Computed values

MnGeO4 (space group #65)
functional: GGA-PBE
remark: not the ground state
bulk modulus: 215 GPa

AgHf (space group #129)
functional: rVV10
density of states within about 0.2 eV of the Fermi level: 0.556 states/eV per atom
mean Fermi velocity: 4.719 10⁵ m/s

chromium tantalate (space group #31), nonmagnetic calculation
functional: GGA-PBEsol
volume: 11 Å³ per atom

HfMn6Sn6 (space group P6/mmm), +1.5% biaxial strain in the (0001) plane
functional: GGA-PBE
magnetic moment: 1.0 μB per atom

Zr2LaNaO6 (space group #121), (001)-plane biaxial strain: +2%
functional: LAK
calculated smallest direct gap: 4.201 eV

monoclinic hafnium oxide
functional: DFT-LDA
calculated smallest direct gap: 3.871 eV
expt.: smallest direct gap 5.61 eV (monoclinic, powder, 300 K, diffuse reflectance)

Al3As2Sb (space group #156), +1.5% [0001] uniaxial strain
functional: GGA-PBEsol
lowest optical phonon at the zone centre (negative if imaginary): 51.54 cm⁻¹

Mn3CoFe3 (space group #8)
functional: GGA-PBEsol
remark: doubtful
mean distance from the Mn site to its 12 nearest neighbours: 2.423 Å

ZrAl2SrO6 (space group #155)
functional: rigid-ion Morse (force field)
lowest optical phonon at the zone centre (negative if imaginary): -227.7 cm⁻¹

AlSc2N3 (space group #139), +1% [110] uniaxial strain
functional: GGA-PBE
volume: 11 Å³ per atom

MoW3Se6Te2 (space group #156), (0001)-plane biaxial strain: +1.5%
functional: PBE+D3(BJ)
volume: 21 Å³ per atom

B4 magnesium oxide, under 3 GPa pressure
functional: GGA-PBEsol
change in volume: -8.543 %